Ru4GeSi in P-6m2, at 6 GPa
functional: GGA-PBE
remark: doubtful
highest spin moment of any atom: 0.420 μ_B

Sr$_5$Cr$_3$O$_{10}$ in I4/mmm
functional: r²SCAN
highest spin moment of any atom: 3.420 μ_B

α-FeSO$_4$ in Cmcm, AFM stacking of FM (001) layers
functional: revPBE
highest spin moment of any atom: 3.635 μ_B
measured: FeSO4 (orthorhombic, Cmcm): ordered moment 4.1 μB (for Fe, 4.2 K)

Mn$_2$OS in P2$_1$/m, ε$_{biax}$ = -1.6% in the (100) plane
functional: GGA-PBEsol
highest spin moment of any atom: 3.918 μ_B
strain energy: 4.144 meV/atom
mean in-plane stress σ$_∥$ (positive = tensile): -3.002 GPa

SrPbRu$_2$O$_6$ in Imm2
functional: HSE
highest spin moment of any atom: 1.152 μ_B

cubic perovskite KMnF$_3$
functional: PBE+U
highest spin moment of any atom: 4.686 μ_B
measured: ordered moment 5.1 μB (perovskite, for Mn, neutron diffraction)

MnFeGa$_4$O$_8$ in F-43m, uniaxial strain ε = -2.4% along [110]
functional: GGA-PBEsol
remark: not the ground state
highest spin moment of any atom: 4.359 μ_B
strain energy: 3.826 meV/atom
uniaxial tensile stress (negative in compression): -4.686 GPa

Pb$_2$FeO$_3$F in P4/nmm
functional: PBE+U
highest spin moment of any atom: 4.220 μ_B

KTi2TaO6 in P4mm, at 10 GPa
functional: HSE03
remark: not the ground state
highest spin moment of any atom: 1.240 μ_B

AgCrP$_2$Se$_6$, two-dimensional crystal, uniaxial strain of +3.6% in the sheet plane, transverse to the shortest primitive vector, no Poisson relaxation
functional: HSE
highest spin moment of any atom: 3.145 μ_B

Nb$_2$TiVO$_8$ in Cmm2
functional: HSEsol
highest spin moment of any atom: 1.515 μ_B

CrRuAs$_2$ in Pmc2$_1$
functional: GGA-PBEsol
highest spin moment of any atom: 2.091 μ_B

V$_2$MnNi$_3$Ga$_2$ in Pn-3m
functional: GGA-PBE
highest spin moment of any atom: 0.000 μ_B

CaNi$_2$O$_4$ in I4$_1$/a
functional: r²SCAN
highest spin moment of any atom: 0.861 μ_B

NaFe$_2$Ge$_3$O$_9$ in P-1
functional: r²SCAN
highest spin moment of any atom: 4.060 μ_B

VW$_2$NbS$_8$ in P3m1
functional: GGA-PBE
highest spin moment of any atom: 0.612 μ_B

AgVF4 in C2/c
functional: PBE+U
highest spin moment of any atom: 1.910 μ_B

Tl$_2$Mn$_4$O$_9$ in C2/m
functional: r²SCAN
highest spin moment of any atom: 3.210 μ_B

Mg3FeF8 in Cmmm, +5.4% shear strain between [010] and [100]
functional: LDA
highest spin moment of any atom: 3.508 μ_B

NaLi$_2$Mn$_6$O$_{12}$ in P-3
functional: PBE+U
highest spin moment of any atom: 3.680 μ_B

Pb$_2$TiNbO$_6$ in P4/mmm
functional: GGA-PBE
remark: doubtful
highest spin moment of any atom: 0.153 μ_B

rock-salt EuO, uniaxial strain ε = -0.5% along [111]
functional: PBE+U
highest spin moment of any atom: 6.847 μ_B
measured: unstrained EuO (rock salt, Fm-3m): ordered moment 6.9 μB (for Eu)

NiAlF$_5$ in Immm
functional: PBEsol+U
highest spin moment of any atom: 1.884 μ_B

ordered Cd$_2$MnSe$_{1.5}$Te$_{1.5}$ in Pm, ε$_{biax}$ = -2.4% in the (001) plane
functional: HSE
highest spin moment of any atom: 4.498 μ_B

LiFe$_2$BiO$_4$ in P4/nmm
functional: PBE+U
highest spin moment of any atom: 3.720 μ_B

Sr$_2$NiMoO$_6$ in I4/m
functional: r²SCAN
remark: not the ground state
highest spin moment of any atom: 1.658 μ_B
measured: ordered moment 1.88 μB (for Ni, 20 K, neutron powder diffraction)

NiZrNb$_2$O$_8$ in P2
functional: PBE+U
highest spin moment of any atom: 1.800 μ_B

sigma-Ni$_2$P$_2$O$_7$, under biaxial strain of +2% in the (001) plane, other dimensions fixed
functional: PBE+U
remark: not the ground state
highest spin moment of any atom: 1.761 μ_B

CoCl$_2$ in P-3m1
functional: LDA
highest spin moment of any atom: 2.378 μ_B
measured: CoCl2 (rhombohedral, R-3m): ordered moment 3.1 μB (for Co, neutron diffraction)

NiBr$_2$, two-dimensional crystal
functional: WC
highest spin moment of any atom: 1.371 μ_B

rutile FeF$_2$ in P4$_2$/mnm, ε$_{biax}$ = +2% in the (001) plane
functional: WC
highest spin moment of any atom: 3.768 μ_B
measured: unstrained FeF2 (rutile, P42/mnm): ordered moment 3.93 μB (single crystal, for Fe, high-energy nonresonant magnetic x-ray diffraction)

Rb$_3$AgMnO$_4$ in C2/c
functional: PBE+U
highest spin moment of any atom: 3.780 μ_B